## tetragonal Zn2MgO3 [I-4m2], ε_biax = +2% in the (001) plane
PET-OMat-S (machine-learned potential) results
V/N: 12.5 Å^3/atom

## rhombohedral Sn2ZnCoO6 [R3]
DFT-LDA results
net spin moment: 0.30 μ_B/atom

## monoclinic CuBrCl [P21/m], cell parameters taken from AgBrCl
HSE06+D3(BJ) results
remark: doubtful
theoretical band gap Eg: 1.67 eV

## rhombohedral ordered Si0.5Ge0.3Sn0.2 [R3m]
r²SCAN results
theoretical band gap Eg: 0.00 eV

## SnGeSi4 [P3m1]
PET-OMAD-S (machine-learned potential) results
V/N: 22.6 Å^3/atom

## Cd4SSe2Te [P-4m2], at 4 GPa
HSE results
ΔV/V: -6.717 %

## trigonal GaBiSeO6 [P312]
GGA-PBEsol results
average electron effective mass: 0.79 m0

## D022 Ni3Ta [I4/mmm], ε_biax = -2.4% in the (100) plane
EAM (force field) results
V/N: 11.6 Å^3/atom
experiment: unstrained Ni3Ta (I4/mmm): volume 12.26 Å³/atom (diffraction)

## SnSi3 [Cm]
SevenNet-0 (machine-learned potential) results
lowest zone-center optical phonon frequency (negative if imaginary): 74.56 cm⁻¹

## monoclinic V4Ni5ZnO16 [C2/m]
PBEsol+DMFT results
largest long-lived d-shell local moment in the paramagnetic state: 1.845 μB
largest instantaneous d-electron local moment: 1.893 μB

## L12 NbRu3 [Pm-3m]
DFT-LDA results
lowest zone-center optical phonon frequency (negative if imaginary): 147.9 cm⁻¹

## Zr2AlB6 [R-3m]
GGA-PBEsol results
longitudinal sound speed in the polycrystalline material: 9.636 km s⁻¹
vt (polycrystal): 6.069 km s⁻¹
θD from the mean sound velocity: 934.2 K

## MoAlGe [P3212], on the lattice of MoSiGe
GGA-PBEsol results
lowest zone-center optical phonon frequency (negative if imaginary): 99.50 cm⁻¹

## tetragonal Y2SiSe [P4/mmm]
optB88-vdW results
density of states within about 0.2 eV of the Fermi energy: 0.210 states/eV per atom
avg. Fermi velocity vF: 5.354 10⁵ m/s

## orthorhombic Fe2YLaGe2Si4 [Amm2]
GAM results
theoretical band gap Eg: 0.00 eV

## tetragonal ordered Mg0.2Cd0.8O [I-4], uniaxial strain ∥ [001]: -0.75%
r2SCAN+D4 results
V/N: 15.1 Å^3/atom

## LaY2NC2 [P-3m1], -1% biaxial strain in the (0001) plane
DFT-LDA results
V/N: 15.9 Å^3/atom

## cubic WLaF6 [Fm-3m]
HSE results
V/N: 20.8 Å^3/atom

## monoclinic Ag4S5O [C2]
AM05 results
remark: doubtful: it includes the strain energy of another functional's geometry
enthalpy of mixing ΔH_mix from the Fdd2 end members Ag2O3 and Ag2S3: 18.34 meV atom⁻¹

## ZrCoNiSi2 [I-4m2], +1% uniaxial strain along [001]
GGA-PBEsol results
V/N: 13.3 Å^3/atom

## YIn2GaN4 [Pmm2]
PET-OMAD-S (machine-learned potential) results
formation energy from the elements: -0.50 eV/atom

## tetragonal Na2CsBN2 [I4/mmm]
DD-r2SCANH results
theoretical band gap Eg: 4.75 eV

## triclinic VTa3O10 [P1]
GGA-PBEsol results
static relative permittivity: 50.8

## orthorhombic CoAsS [Pmn21], [010], [001] shear strain component = +3.6%
DFT-LDA results
density of states within about 0.2 eV of the Fermi energy: 0.106 states/eV per atom
energy relative to the unstrained structure: 8.231 meV atom⁻¹
shearing stress (τ): 5.218 GPa

## orthorhombic IrAsTe [Pmn21], ε_biax = +2% in the (100) plane
r²SCAN results
unit cell dimension a: 3.887 Å
unit-cell parameter b: 5.168 Å
c-axis length: 6.334 Å
crystallographic density Dx: 10.30 g/cm3
average nearest-neighbour interatomic distance: 2.565 Å
shortest As nearest-neighbour distance: 2.521 Å
experiment: unstrained IrAsTe (pyrite type, Pa-3): density 11.19 g/cm³ (298 K, X-ray density)

## trigonal SiGeSb [P-3m1]
HSE results
formation energy from the elements: 0.26 eV/atom

## Ga4PAs2Sb [I-42m], on the lattice of Al4PAs2Sb
r²SCAN results
average nearest-neighbour interatomic distance: 2.438 Å
mean distance between the gallium site and the 4 closest atoms: 2.492 Å

## rhombohedral Zn3PbTe4 [R3m]
r2SCAN+rVV10 results
average electron effective mass: 0.48 m0

## KGaTe2 [I4/mcm]
WC results
theoretical band gap Eg: 0.69 eV

## monoclinic BiSn2Be2Sb3 [C2]
HISS results
theoretical minimum vertical band gap: 0.842 eV

## Sr2Ru4Si3Ge [Amm2], at 2.5 GPa
HSE results
V/N: 17.9 Å^3/atom

## trigonal BaSi2 [P-3m1], at 2 GPa
PET-OMAD-S (machine-learned potential) results
elastic stiffness constant C44: 56.04 GPa
ν (Hill average): 0.249
longitudinal sound speed in the polycrystalline material: 4.941 km s⁻¹
vt (polycrystal): 2.855 km s⁻¹
θD from the mean sound velocity: 328.6 K
experiment: BaSi2 (Pnma) at ambient pressure: longitudinal speed of sound 4.1 km/s (measured sound velocity), Debye temperature 260 K